Relaxed structures from a DFT study of Cd on Ga's site in GaP (F-43m)

They can include metastable forms and reference structures, such as a clean host or a free molecule. Learned potentials proposed many of the starting structures, and made any amorphous part.

A periodic cell (CdGa26P27, charge -1), relaxed in r2SCAN with forces of up to 0.15 eV/Å left:
54
Lattice="-8.178 0 8.178 0 8.178 8.178 -8.178 8.178 0" pbc="T T T"
Ga -2.732 5.454 2.721
P -4.098 4.087 4.089
P -6.824 6.812 4.082
P -9.548 9.539 4.081
Ga -8.187 8.177 5.445
Ga -2.731 2.723 5.451
Ga -5.464 5.456 5.454
P -6.823 4.08 6.813
P -9.549 6.81 6.814
P -4.09 6.811 6.814
P -12.28 9.54 6.813
P -6.824 9.537 6.814
P -9.55 12.269 6.813
Cd -8.192 0.025 8.175
Ga -8.186 5.445 8.178
Ga -10.918 8.177 8.176
Ga -5.455 8.176 8.175
Ga -13.631 10.911 8.197
Ga -8.187 10.909 8.177
Ga -10.915 13.625 8.197
P -9.55 4.079 9.54
P -12.281 6.811 9.54
P -6.822 6.81 9.542
P -9.548 9.536 9.541
P -4.094 9.537 9.541
P -12.274 12.264 9.538
P -6.823 12.27 9.541
P -14.925 9.612 9.616
P -9.621 14.924 9.612
Ga -13.633 8.195 10.907
Ga -8.187 8.175 10.91
Ga -16.342 10.912 10.909
Ga -10.916 10.904 10.907
Ga -5.462 10.903 10.899
Ga -13.637 13.621 10.906
Ga -8.207 13.626 10.905
Ga -10.923 16.335 10.914
P -9.552 6.81 12.273
P -12.274 9.533 12.267
P -6.822 9.54 12.269
P -15.006 12.266 12.27
P -9.548 12.265 12.265
P -12.279 14.987 12.268
Ga -10.916 8.198 13.624
Ga -13.635 10.904 13.624
Ga -8.208 10.911 13.618
Ga -16.346 13.627 13.627
Ga -10.915 13.624 13.626
Ga -13.633 16.337 13.621
P -9.628 9.62 14.915
P -14.933 14.925 14.923
P -12.279 12.266 14.993
Ga -10.926 10.913 16.333
Ga -13.638 13.627 16.334

A periodic cell (CdGa26P27, charge +1), relaxed in r2SCAN with forces of up to 0.11 eV/Å left:
54
Lattice="-8.178 0 8.178 0 8.178 8.178 -8.178 8.178 0" pbc="T T T"
Ga -5.459 8.038 2.581
Ga -5.41 2.733 2.74
Ga -0.215 3.039 3.033
P -6.815 6.768 4.044
P -4.016 4.08 4.09
P -9.48 9.489 4.08
Ga -2.913 8.196 5.34
Ga -10.888 5.45 5.444
Ga -5.453 5.413 5.42
Ga -10.758 10.986 5.441
Ga -8.1 8.148 5.458
Ga -13.504 8.286 5.454
Ga -5.47 10.907 5.455
P -6.819 4.032 6.77
P -9.484 6.783 6.79
P -4.146 6.789 6.8
P -6.804 9.549 6.827
P -12.058 9.577 6.764
P -9.5 12.345 6.909
Ga -13.638 10.749 8.035
Ga -2.794 10.936 8.146
Ga -2.915 5.342 8.209
Ga -8.109 5.443 8.151
Ga -10.788 8.168 8.172
Ga -5.454 8.176 8.182
Cd -0.767 8.226 8.181
Ga -8.139 10.925 8.21
Ga -13.51 5.443 8.283
P -14.812 8.829 8.848
P -9.501 4.073 9.492
P -4.083 9.537 9.542
P -12.456 12.135 9.543
P -12.066 6.759 9.572
P -6.817 6.82 9.55
P -9.508 9.566 9.563
P -6.775 12.282 9.571
P -9.795 14.753 9.697
Ga -5.49 5.463 10.926
Ga -8.147 8.212 10.923
Ga -2.788 8.157 10.937
Ga -10.961 10.888 10.874
Ga -8.206 13.586 10.913
Ga -10.78 5.438 10.975
P -12.436 9.533 12.126
P -9.588 12.244 12.229
P -9.51 6.894 12.336
P -6.776 9.559 12.283
P -12.294 14.983 12.304
P -15.016 12.44 12.457
Ga -8.209 10.926 13.558
Ga -8.172 5.743 13.914
P -9.816 9.717 14.713
P -12.297 12.309 14.979
P -14.665 15.326 15.337

A periodic cell (CdGa26P27, atomic moments summing to 0.6 μB), relaxed in r2SCAN with forces of up to 0.11 eV/Å left:
54
Lattice="-8.178 0 8.178 0 8.178 8.178 -8.178 8.178 0" pbc="T T T"
Ga -2.74 0.009 2.73
Ga -2.733 5.453 2.721
P -4.096 4.083 4.09
P -6.822 6.809 4.087
P -9.544 9.537 4.084
Ga -5.456 0.011 5.446
Ga -2.735 2.725 5.45
Ga -0.005 5.445 5.439
Ga -8.185 8.179 5.448
Ga -5.457 10.904 5.447
Ga -10.909 5.455 5.454
Ga -5.463 5.454 5.453
P -6.826 4.08 6.815
P -9.547 6.813 6.817
P -4.094 6.808 6.81
P -12.28 9.539 6.821
P -6.824 9.536 6.814
P -9.552 12.258 6.812
Cd -8.192 0.032 8.173
Ga -5.456 2.744 8.195
Ga -2.746 5.444 8.18
Ga -8.185 5.452 8.178
Ga -10.915 8.179 8.178
Ga -5.457 8.177 8.172
Ga -8.188 10.906 8.176
Ga -5.449 13.622 8.175
P -9.548 4.079 9.538
P -12.276 6.811 9.543
P -6.825 6.815 9.54
P -9.55 9.535 9.542
P -4.095 9.536 9.535
P -12.275 12.262 9.544
P -6.823 12.258 9.542
P -14.926 9.604 9.617
P -9.624 14.894 9.616
Ga -8.168 2.743 10.909
Ga -5.466 5.452 10.899
Ga -13.632 8.195 10.911
Ga -8.19 8.178 10.908
Ga -10.916 10.904 10.907
Ga -5.458 10.905 10.903
Ga -8.191 13.621 10.916
P -9.554 6.808 12.268
P -12.276 9.533 12.265
P -6.827 9.54 12.267
P -15 12.262 12.268
P -9.554 12.264 12.266
P -12.278 14.98 12.266
Ga -10.921 8.198 13.619
Ga -8.206 10.922 13.619
P -9.629 9.611 14.913
P -14.927 14.895 14.919
P -12.277 12.264 14.987
Ga -10.924 10.923 16.337

A periodic cell (CdGa63P64, charge -1), relaxed in r2SCAN:
128
Lattice="-10.904 0 10.904 0 10.904 10.904 -10.904 10.904 0" pbc="T T T"
Ga -5.454 5.454 -0.001
P -4.089 4.09 4.088
P -6.816 6.817 4.087
P -9.543 9.543 4.084
P -12.267 12.266 4.083
Ga -2.722 2.724 5.447
Ga -8.182 8.183 5.448
Ga -10.905 10.906 5.447
Ga -5.453 0.003 5.452
Ga -10.905 5.454 5.45
Ga -5.453 5.454 5.451
Ga -0.001 5.453 5.453
P -6.816 4.089 6.815
P -9.54 6.817 6.816
P -4.089 6.817 6.815
P -12.267 9.542 6.814
P -6.816 9.54 6.816
P -14.991 12.27 6.816
P -9.541 12.267 6.814
P -12.269 14.993 6.817
Ga -5.456 2.724 8.181
Ga -8.182 5.45 8.181
Ga -2.722 5.459 8.182
Ga -10.906 8.179 8.178
Ga -5.448 8.184 8.182
Ga -13.63 10.904 8.178
Ga -8.178 10.907 8.178
Ga -10.902 13.631 8.177
P -9.541 4.085 9.542
P -12.267 6.815 9.541
P -6.816 6.818 9.54
P -14.993 9.541 9.54
P -9.541 9.542 9.54
P -4.085 9.543 9.543
P -17.724 12.267 9.541
P -12.267 12.268 9.54
P -6.814 12.267 9.541
P -14.991 14.992 9.539
P -9.54 14.994 9.54
P -12.265 17.725 9.543
Cd -10.906 0.009 10.902
Ga -10.905 5.448 10.903
Ga -5.451 5.453 10.903
Ga -13.63 8.179 10.902
Ga -8.179 8.179 10.905
Ga -16.36 10.905 10.903
Ga -10.905 10.905 10.903
Ga -5.448 10.906 10.905
Ga -19.071 13.641 10.925
Ga -13.63 13.631 10.905
Ga -8.178 13.631 10.902
Ga -10.904 16.36 10.904
Ga -13.64 19.074 10.924
P -12.266 4.084 12.266
P -14.992 6.817 12.268
P -9.541 6.814 12.267
P -17.724 9.543 12.265
P -12.267 9.541 12.267
P -6.815 9.541 12.267
P -20.37 12.343 12.342
P -14.994 12.267 12.267
P -9.541 12.267 12.266
P -4.083 12.267 12.266
P -17.705 15.008 12.266
P -12.268 14.994 12.268
P -6.817 14.993 12.268
P -15.007 17.707 12.266
P -9.543 17.726 12.264
P -12.341 20.373 12.34
Ga -13.626 5.45 13.626
Ga -16.36 8.184 13.625
Ga -10.903 8.179 13.629
Ga -19.074 10.925 13.638
Ga -13.63 10.907 13.63
Ga -8.179 10.904 13.629
Ga -21.787 13.641 13.64
Ga -16.358 13.632 13.631
Ga -10.906 13.63 13.63
Ga -5.449 13.627 13.625
Ga -19.081 16.356 13.631
Ga -13.633 16.358 13.632
Ga -8.183 16.362 13.625
Ga -16.356 19.081 13.632
Ga -10.924 19.075 13.638
Ga -13.641 21.787 13.64
P -12.268 6.817 14.992
P -14.991 9.541 14.991
P -9.54 9.54 14.993
P -17.706 12.267 15.006
P -12.267 12.267 14.994
P -6.817 12.27 14.991
P -20.446 15.008 15.006
P -14.994 14.993 14.993
P -9.54 14.993 14.991
P -17.719 17.719 14.992
P -12.267 17.707 15.006
P -15.007 20.445 15.008
Ga -13.626 8.184 16.36
Ga -16.356 10.906 16.355
Ga -10.903 10.905 16.359
Ga -19.081 13.632 16.354
Ga -13.633 13.632 16.357
Ga -8.183 13.627 16.359
Ga -16.356 16.357 16.356
Ga -19.08 19.081 16.357
Ga -13.631 19.08 16.355
P -12.265 9.543 17.723
P -15.006 12.267 17.706
P -9.542 12.267 17.724
P -17.719 14.993 17.718
P -12.267 15.007 17.705
P -20.446 17.707 17.705
P -14.993 17.719 17.719
P -17.705 20.445 17.705
Ga -13.64 10.924 19.072
Ga -16.355 13.632 19.079
Ga -10.925 13.643 19.071
Ga -19.08 16.358 19.079
Ga -13.632 16.355 19.08
Ga -21.789 19.075 19.072
Ga -16.357 19.08 19.08
Ga -19.072 21.788 19.071
P -12.344 12.344 20.367
P -15.007 15.008 20.444
P -17.706 17.706 20.445
P -20.372 20.373 20.371
Ga -13.641 13.642 21.786
Ga -19.074 19.076 21.787

A periodic cell (CdGa63P64, atomic moments summing to 0.6 μB), relaxed in r2SCAN:
128
Lattice="-10.904 0 10.904 0 10.904 10.904 -10.904 10.904 0" pbc="T T T"
Ga -2.728 0 2.728
Ga -5.45 2.728 2.724
Ga -8.179 5.453 2.725
P -4.089 4.088 4.09
P -6.816 6.815 4.089
P -9.54 9.541 4.084
P -12.262 12.269 4.084
Ga -10.902 10.906 5.447
Ga -5.452 0.001 5.452
Ga -8.179 2.728 5.453
Ga -2.724 2.727 5.45
Ga -5.452 5.457 5.452
Ga -13.629 8.18 5.453
Ga -8.181 8.183 5.451
P -6.815 4.088 6.816
P -9.543 6.811 6.811
P -4.088 6.814 6.816
P -12.266 9.542 6.815
P -6.811 9.541 6.81
P -14.996 12.264 6.812
P -9.541 12.266 6.816
P -12.266 14.994 6.81
Ga -5.454 2.726 8.18
Ga -13.628 5.455 8.18
Ga -8.181 5.454 8.18
Ga -2.725 5.453 8.179
Ga -16.355 8.18 8.179
Ga -10.902 8.179 8.175
Ga -5.452 8.183 8.18
Ga -13.632 10.905 8.176
Ga -8.175 10.904 8.175
Ga -10.905 13.634 8.176
P -9.542 4.083 9.54
P -12.264 6.817 9.543
P -6.812 6.81 9.542
P -14.993 9.541 9.542
P -9.541 9.54 9.541
P -4.084 9.54 9.538
P -17.725 12.268 9.545
P -12.268 12.266 9.539
P -6.816 12.265 9.541
P -14.998 14.994 9.542
P -9.541 14.993 9.54
P -12.27 17.718 9.538
Cd -10.905 0.024 10.903
Ga -10.904 5.451 10.904
Ga -13.632 8.179 10.905
Ga -8.175 8.179 10.902
Ga -16.361 10.906 10.906
Ga -10.904 10.907 10.904
Ga -5.446 10.905 10.9
Ga -13.632 13.634 10.903
Ga -8.176 13.634 10.905
Ga -19.071 13.651 10.926
Ga -16.356 16.358 10.911
Ga -10.905 16.364 10.903
Ga -13.643 19.072 10.915
P -12.267 4.084 12.266
P -14.996 6.811 12.265
P -9.543 6.818 12.265
P -17.724 9.541 12.268
P -12.267 9.54 12.267
P -6.814 9.542 12.265
P -20.368 12.34 12.345
P -14.992 12.266 12.267
P -9.539 12.267 12.269
P -4.085 12.269 12.262
P -17.706 15.006 12.27
P -12.268 14.992 12.267
P -6.811 14.994 12.266
P -15.008 17.704 12.27
P -9.539 17.717 12.269
P -12.338 20.357 12.338
Ga -13.628 5.454 13.627
Ga -8.18 5.455 13.628
Ga -16.358 8.183 13.627
Ga -10.905 8.179 13.633
Ga -5.454 8.18 13.628
Ga -19.069 10.927 13.644
Ga -13.633 10.904 13.633
Ga -8.177 10.904 13.632
Ga -16.358 13.632 13.631
Ga -10.904 13.634 13.632
Ga -21.785 13.651 13.642
Ga -13.632 16.359 13.632
Ga -10.916 19.071 13.643
P -12.266 6.81 14.996
P -14.998 9.541 14.997
P -9.543 9.543 14.994
P -17.705 12.267 15.007
P -12.266 12.265 14.992
P -6.812 12.264 14.995
P -20.442 15.007 15.007
P -14.993 14.99 14.994
P -9.542 14.994 14.997
P -17.721 17.718 14.992
P -12.269 17.704 15.007
P -15 20.441 14.999
Ga -13.629 8.183 16.355
Ga -8.18 8.181 16.355
Ga -16.356 10.918 16.355
Ga -10.907 10.905 16.363
Ga -19.081 13.631 16.354
Ga -13.63 13.631 16.358
Ga -21.801 16.359 16.356
Ga -16.356 16.36 16.356
Ga -10.912 16.358 16.355
P -12.27 9.539 17.723
P -15.007 12.267 17.705
P -9.545 12.27 17.722
P -17.718 14.99 17.718
P -12.27 15.007 17.705
P -20.442 17.703 17.704
P -14.991 17.718 17.721
P -17.712 20.441 17.712
Ga -13.644 10.927 19.067
Ga -8.177 10.903 19.079
Ga -16.354 13.631 19.081
Ga -10.928 13.65 19.068
Ga -19.08 16.359 19.08
Ga -21.796 19.071 19.068
P -12.345 12.341 20.367
P -15.007 15.007 20.442
P -17.704 17.704 20.442
P -20.374 20.357 20.374
Ga -13.643 13.651 21.786
Ga -16.357 16.358 21.801
Ga -19.07 19.071 21.797

A periodic cell (CdGa26P27, net moment 1 μB), relaxed in HSE06:
54
Lattice="-8.178 0 8.178 0 8.178 8.178 -8.178 8.178 0" pbc="T T T"
Ga -2.729 0.018 2.717
P -4.098 4.085 4.085
P -6.819 6.812 4.084
P -9.543 9.54 4.087
Ga -0.009 5.441 5.434
Ga -8.183 8.176 5.447
Ga -5.468 0.018 5.457
Ga -2.736 2.727 5.45
Ga -5.462 5.455 5.452
P -6.821 4.082 6.814
P -9.549 6.814 6.816
P -4.096 6.814 6.812
P -12.277 9.539 6.821
P -6.82 9.538 6.811
P -9.549 12.261 6.816
Cd -8.191 0.04 8.174
Ga -5.461 2.736 8.195
Ga -8.189 5.445 8.175
Ga -2.751 5.442 8.176
Ga -10.916 8.176 8.182
Ga -5.459 8.177 8.176
Ga -8.185 10.903 8.177
Ga -5.448 13.621 8.176
P -9.551 4.081 9.542
P -12.28 6.811 9.544
P -6.827 6.81 9.536
P -9.553 9.54 9.543
P -4.094 9.543 9.531
P -12.281 12.261 9.541
P -6.823 12.262 9.54
P -14.935 9.593 9.609
P -9.61 14.893 9.601
Ga -8.169 2.737 10.903
Ga -10.909 5.457 10.902
Ga -5.463 5.457 10.9
Ga -13.633 8.197 10.909
Ga -8.189 8.177 10.903
Ga -10.919 10.905 10.91
Ga -5.463 10.901 10.903
Ga -8.187 13.62 10.918
P -9.55 6.815 12.269
P -12.277 9.533 12.267
P -6.834 9.54 12.271
P -15 12.261 12.26
P -9.549 12.262 12.269
P -12.273 14.995 12.268
Ga -10.921 8.196 13.62
Ga -13.633 10.906 13.623
Ga -8.207 10.917 13.631
Ga -10.91 13.631 13.633
P -9.618 9.593 14.919
P -14.944 14.895 14.93
P -12.272 12.261 14.994
Ga -10.91 10.915 16.334

A periodic cell (CdGa26P27, charge -1), relaxed in HSE06 with forces of up to 0.16 eV/Å left:
54
Lattice="-8.178 0 8.178 0 8.178 8.178 -8.178 8.178 0" pbc="T T T"
P -4.097 4.086 4.086
P -6.824 6.811 4.079
P -9.556 9.537 4.081
Ga -8.188 8.178 5.442
Ga -2.731 2.725 5.456
Ga -5.464 5.456 5.454
P -6.82 4.078 6.813
P -9.551 6.811 6.812
P -4.091 6.811 6.817
P -12.285 9.538 6.809
P -6.821 9.538 6.813
P -9.549 12.276 6.817
Cd -8.191 0.031 8.175
Ga -8.189 5.441 8.175
Ga -10.921 8.177 8.175
Ga -5.453 8.178 8.18
Ga -13.634 10.905 8.2
Ga -8.186 10.91 8.177
Ga -10.914 13.629 8.203
P -9.552 4.078 9.543
P -12.285 6.811 9.538
P -6.824 6.809 9.54
P -9.551 9.54 9.541
P -4.088 9.542 9.544
P -12.277 12.263 9.536
P -6.824 12.277 9.538
P -14.935 9.604 9.608
P -9.598 14.937 9.59
Ga -10.908 5.459 10.899
Ga -13.638 8.197 10.904
Ga -8.185 8.179 10.909
Ga -16.344 10.903 10.907
Ga -10.919 10.906 10.911
Ga -5.469 10.901 10.898
Ga -13.634 13.624 10.907
Ga -8.211 13.63 10.901
Ga -10.913 16.327 10.9
P -9.545 6.813 12.275
P -12.277 9.53 12.266
P -6.821 9.538 12.278
P -15.007 12.262 12.263
P -9.542 12.264 12.266
P -12.273 14.997 12.266
Ga -10.917 8.195 13.625
Ga -13.632 10.906 13.623
Ga -8.211 10.907 13.626
Ga -16.34 13.627 13.628
Ga -10.918 13.621 13.625
Ga -13.64 16.326 13.629
P -9.618 9.602 14.921
P -14.956 14.939 14.942
P -12.276 12.263 15
Ga -10.914 10.905 16.33
Ga -13.642 13.631 16.329

A periodic cell (CdGa26P27, charge +1), relaxed in HSE06:
54
Lattice="-8.178 0 8.178 0 8.178 8.178 -8.178 8.178 0" pbc="T T T"
Ga -5.459 8.035 2.577
Ga -5.415 2.732 2.74
Ga -0.208 3.045 3.038
P -6.811 6.773 4.044
P -4.025 4.086 4.093
P -9.481 9.488 4.072
Ga -2.913 8.196 5.332
Ga -10.883 5.445 5.438
Ga -5.455 5.42 5.431
Ga -10.755 10.99 5.437
Ga -8.099 8.149 5.456
Ga -13.503 8.276 5.462
Ga -5.482 10.9 5.453
P -6.818 4.036 6.781
P -9.486 6.784 6.788
P -4.136 6.795 6.804
P -6.81 9.549 6.834
P -12.053 9.582 6.757
P -9.495 12.356 6.902
Ga -13.641 10.738 8.029
Ga -2.799 10.938 8.138
Ga -2.912 5.341 8.212
Ga -8.111 5.447 8.156
Ga -10.792 8.165 8.17
Ga -5.453 8.175 8.185
Cd -0.766 8.245 8.199
Ga -8.142 10.931 8.211
Ga -13.507 5.446 8.278
P -14.82 8.819 8.844
P -9.498 4.064 9.488
P -4.081 9.539 9.541
P -12.459 12.123 9.536
P -12.066 6.755 9.576
P -6.82 6.826 9.553
P -9.507 9.563 9.56
P -6.771 12.286 9.566
P -9.787 14.759 9.692
Ga -5.493 5.454 10.913
Ga -2.796 8.148 10.939
Ga -8.147 8.213 10.928
Ga -10.96 10.883 10.872
Ga -8.199 13.587 10.912
Ga -10.777 5.43 10.975
P -12.442 9.536 12.121
P -9.582 12.238 12.226
P -9.506 6.888 12.337
P -6.771 9.554 12.291
P -12.305 14.972 12.303
P -15.016 12.452 12.465
Ga -8.203 10.923 13.567
Ga -8.167 5.748 13.913
P -9.814 9.711 14.715
P -12.303 12.309 14.967
P -14.668 15.339 15.355

A periodic cell (CdGa26P27, net moment 1 μB), relaxed in DD-RSH-CAM:
54
Lattice="-8.178 0 8.178 0 8.178 8.178 -8.178 8.178 0" pbc="T T T"
Ga -2.729 0.019 2.718
Ga -2.732 5.456 2.724
P -4.098 4.085 4.085
P -6.819 6.812 4.085
P -9.543 9.54 4.087
Ga -0.01 5.44 5.434
Ga -8.183 8.176 5.447
Ga -5.468 0.019 5.457
Ga -2.736 2.727 5.45
Ga -10.91 5.454 5.455
Ga -5.462 5.454 5.452
P -6.821 4.082 6.814
P -9.548 6.815 6.816
P -4.097 6.814 6.811
P -12.277 9.54 6.821
P -6.82 9.539 6.811
P -9.549 12.26 6.816
Cd -8.191 0.038 8.174
Ga -5.461 2.736 8.194
Ga -8.189 5.445 8.176
Ga -2.752 5.441 8.175
Ga -10.916 8.176 8.182
Ga -5.459 8.177 8.175
Ga -8.185 10.902 8.177
Ga -5.447 13.621 8.178
P -9.551 4.082 9.542
P -12.28 6.812 9.545
P -6.827 6.811 9.536
P -9.553 9.541 9.543
P -4.094 9.544 9.531
P -12.281 12.261 9.541
P -6.822 12.262 9.54
P -14.934 9.593 9.61
P -9.613 14.892 9.604
Ga -8.169 2.737 10.903
Ga -5.463 5.457 10.9
Ga -13.632 8.196 10.91
Ga -8.189 8.177 10.903
Ga -10.919 10.905 10.91
Ga -5.463 10.901 10.903
Ga -8.185 13.619 10.918
P -9.55 6.815 12.268
P -12.277 9.533 12.267
P -6.835 9.541 12.27
P -15 12.262 12.261
P -9.55 12.263 12.269
P -12.274 14.997 12.268
Ga -10.921 8.194 13.62
Ga -13.633 10.906 13.623
Ga -8.207 10.917 13.63
P -9.62 9.595 14.917
P -14.941 14.893 14.927
P -12.272 12.262 14.993
Ga -10.91 10.915 16.335

A periodic cell (CdGa26P27, charge -1), relaxed in DD-RSH-CAM with forces of up to 0.15 eV/Å left:
54
Lattice="-8.178 0 8.178 0 8.178 8.178 -8.178 8.178 0" pbc="T T T"
P -4.098 4.087 4.086
P -6.825 6.811 4.08
P -9.557 9.538 4.08
Ga -8.188 8.178 5.442
Ga -2.731 2.725 5.456
Ga -5.464 5.456 5.454
P -6.82 4.079 6.813
P -9.551 6.812 6.812
P -4.091 6.811 6.817
P -12.284 9.538 6.809
P -6.822 9.538 6.814
P -9.549 12.276 6.816
Cd -8.192 0.033 8.175
Ga -8.188 5.441 8.175
Ga -10.921 8.177 8.175
Ga -5.453 8.178 8.18
Ga -13.634 10.904 8.199
Ga -8.186 10.91 8.177
Ga -10.914 13.628 8.202
P -9.552 4.079 9.543
P -12.284 6.811 9.538
P -6.824 6.809 9.54
P -9.551 9.54 9.541
P -4.088 9.542 9.544
P -12.277 12.263 9.535
P -6.824 12.277 9.539
P -14.932 9.605 9.61
P -9.599 14.936 9.591
Ga -10.909 5.458 10.899
Ga -13.637 8.195 10.904
Ga -8.184 8.178 10.909
Ga -16.345 10.903 10.907
Ga -10.919 10.905 10.91
Ga -5.468 10.901 10.898
Ga -13.634 13.623 10.907
Ga -8.21 13.63 10.901
Ga -10.913 16.328 10.901
P -9.545 6.812 12.274
P -12.277 9.53 12.266
P -6.821 9.539 12.278
P -15.007 12.263 12.263
P -9.542 12.265 12.266
P -12.274 14.997 12.266
Ga -10.917 8.193 13.625
Ga -13.632 10.906 13.623
Ga -8.209 10.907 13.626
Ga -16.341 13.627 13.629
Ga -10.917 13.62 13.625
Ga -13.64 16.327 13.629
P -9.621 9.605 14.918
P -14.955 14.938 14.942
P -12.276 12.264 15.001
Ga -10.915 10.905 16.331
Ga -13.642 13.631 16.33

A periodic cell (CdGa26P27, charge +1), relaxed in DD-RSH-CAM:
54
Lattice="-8.178 0 8.178 0 8.178 8.178 -8.178 8.178 0" pbc="T T T"
Ga -5.466 8.037 2.573
Ga -5.411 2.73 2.739
Ga -0.184 3.03 3.024
P -6.808 6.772 4.046
P -4.019 4.083 4.091
P -9.471 9.482 4.066
Ga -2.921 8.191 5.322
Ga -10.882 5.445 5.437
Ga -5.45 5.416 5.429
Ga -10.742 10.991 5.431
Ga -8.096 8.147 5.458
Ga -13.504 8.28 5.468
Ga -5.482 10.902 5.453
P -6.816 4.037 6.781
P -9.486 6.783 6.787
P -4.136 6.795 6.804
P -12.047 9.587 6.759
P -6.809 9.55 6.835
P -9.49 12.36 6.902
Ga -13.648 10.733 8.031
Ga -2.919 5.331 8.21
Ga -8.108 5.447 8.154
Ga -10.79 8.166 8.171
Ga -5.452 8.175 8.186
Cd -0.795 8.24 8.188
Ga -8.14 10.931 8.212
Ga -13.509 5.452 8.282
P -14.844 8.826 8.851
P -9.49 4.058 9.483
P -4.077 9.539 9.54
P -12.469 12.119 9.539
P -12.061 6.758 9.581
P -6.82 6.827 9.554
P -9.507 9.566 9.562
P -6.768 12.286 9.567
P -9.796 14.745 9.697
Ga -5.495 5.454 10.916
Ga -2.795 8.146 10.942
Ga -8.147 8.214 10.929
Ga -10.962 10.884 10.872
Ga -8.195 13.586 10.913
Ga -10.765 5.425 10.975
P -12.451 9.539 12.116
P -9.582 12.238 12.224
P -9.5 6.887 12.34
P -6.769 9.555 12.291
P -12.308 14.972 12.308
P -15.018 12.458 12.472
Ga -8.199 10.924 13.565
Ga -16.335 13.939 13.926
P -9.828 9.72 14.697
P -12.308 12.316 14.966
P -14.677 15.351 15.368
Ga -10.979 10.942 16.314
